Computed values

PrCu2Si (No. 63)
functional: r2SCAN
volume: 18 Å³/atom

Tb4As3S (No. 139)
functional: r2SCAN
density: 7.74 g/cm³
energy above competing phases: 0 meV/atom
states at Fermi level: 0.20 per eV per atom

Ti4FeSb2 (I4/mcm)
functional: PBEsol
density: 6.52 g/cm³
energy above competing phases: 35 meV/atom
states at Fermi level: 0.93 per eV per atom

Ba3LaS4 (No. 13)
functional: HSE06
calculated band gap: 0.0 eV

1T-CrTe2 (P-3m1)
functional: rev-vdW-DF2
remark: the magnetic order is undecided
largest atomic moment: 2.66 μB
magnetisation: 0.37 T
size of the spin polarisation at Fermi level: 47 %
lead of parallel spins over the best other order: 4 meV per magnetic atom
observed: saturation moment per atom 0.7 μB (magnetisation)

half-Heusler ScPtSb
functional: r2SCANh
energy of formation: -1.4 eV/atom

MgVO2 (No. 166)
functional: r2SCAN+U
bulk modulus: 175 GPa

ordered CdSe0.25S0.75 (No. 31)
functional: r2SCAN+rVV10
density: 5.02 g/cm³
energy above competing phases: 2 meV/atom
cohesive energy: 2.93 eV/atom

NbAl15C8 (No. 156)
functional: r2SCAN
energy of formation: 0.0 eV/atom

HfZn (No. 63)
functional: r2SCAN
net moment: 0.0 μB/atom

MnGe2Se4 (No. 12)
functional: r2SCAN+rVV10
volume: 26 Å³/atom

Sc4HfN4 (No. 166), interstitial C atom
functional: r2SCAN
binding energy of one added C atom: 2.27 eV
volume that one added C atom takes up: 0.1 Å³
change of the cell's net moment with one C atom added: 0.00 μB

Li2CN2 (I4/mmm), (101) surface
functional: r2SCAN+rVV10
surface energy: 0.4 J/m2

PrPdSb2(201) (No. 129)
functional: r2SCAN
work function: 4.4 eV

Sr2FeO4 (No. 139)
functional: r2SCAN+U
energy of formation: -2.5 eV/atom

scheelite-type NaNdW2O8(112) (No. 82)
functional: r2SCAN
adsorption energy of H2O by r2SCAN: -1.28 eV